Computed values

Task: estimate the r²SCAN result for ScPt2In (No. 194).
Answer: volume 18.7 Å^3/atom

Task: estimate the GGA-PBE result for Na3NbSe4 (No. 217).
Answer: magnetization M 0.00 μB per atom

Q: What does r²SCAN+rVV10 give for LiMg2InTe4 (No. 82)?
A: The volume is 33.0 Å^3/atom.

Q: What does r²SCAN+U give for Cr5V3O16 (P1)?
A: The enthalpy of formation is -2.26 eV/atom.

Task: estimate the r²SCAN+U result for nickel orthotellurate (Ni3TeO6) (No. 146).
Answer: theoretical minimum direct energy gap 2.44 eV
In experiments on it, the optical gap is 2.6 eV (roughly, the onset of strong interband transitions, at 4.2 and 300 K, from optical transmittance, on a single crystal).

Q: What does HSEsol give for chalcostibite CuSbS2 (Pnma)?
A: The theoretical minimum direct energy gap is 1.55 eV, the theoretical band gap with SOC is 1.51 eV, the ρ is 4.90 g/cc and the formation energy with respect to competing phases is 43 meV per atom.
Experimentally, CuSbS2 (Pnma) has a smallest direct gap of 1.45 eV (powder, diffuse reflectance), a band gap of 1.5 eV (direct, p-type) and a density of 4.959 g/cm³ (chalcostibite, natural mineral, specific gravity).

Q: What does r²SCAN+D4 give for dibromine monoxide (Br2O) (No. 141)?
A: The volume is 24.0 Å^3/atom.

Q: What does HSE give for orthorhombic cesium lead bromide?
A: The theoretical band gap Eg is 3.71 eV.

Task: estimate the GGA-PBE result for potassium tetrachloroplatinate (K2PtCl4) (No. 123).
Answer: volume 30.9 Å^3/atom
In the lab, it shows a volume of 29.23 Å³/atom (diffraction).

Task: estimate the PBEsol, harmonic result for TmAgTe2 (No. 166) (element: Ag).
Answer: lowest zone-centre optic phonon wavenumber calculated with PBEsol (negative when imaginary) 49 cm^-1, ω_max(Γ) (PBEsol, no NAC) 131 cm^-1, lowest cell-doubling zone-boundary phonon frequency from PBEsol (imaginary frequencies given as negative) -40 cm^-1, PBEsol minimum phonon frequency ω_min (negative if imaginary, otherwise set to 0) -40 cm^-1 and highest phonon frequency calculated with PBEsol 153 cm^-1

Q: What does HSE give for RaAcCuSe3 (No. 63)?
A: The volume is 30.6 Å^3/atom.

Task: estimate the the learned potential PET-MAD, at its own relaxed structure and not DFT's result for KCd4Tl (No. 63).
Answer: average atomic volume at the MLIP-relaxed geometry 28.45 Å^3/atom, formation energy after relaxation with a machine-learned potential only -0.085 eV/atom and energy above the convex hull after relaxation with a machine-learned potential alone 40 meV per atom

Q: What does GW (G0W0 from r²SCAN) give for elpasolite Cs2NaYBr6 (No. 225)?
A: The theoretical band gap Eg is 7.19 eV.

Q: What does GGA-PBE give for potassium manganese chloride (KMnCl3) (No. 62)?
A: The enthalpy of formation is -1.49 eV/atom.
In experiments on KMnCl3 (phase not stated), the formation enthalpy is -223.4 kcal/mol, or -1.938 eV/atom (298 K, solution calorimetry).

Q: What does r²SCAN give for EuPd2Al (Cmcm)?
A: The volume is 20.1 Å^3/atom.

Q: What does HSE give for matlockite-type EuIF?
A: The electronic band gap at the HSE06 level is 3.48 eV.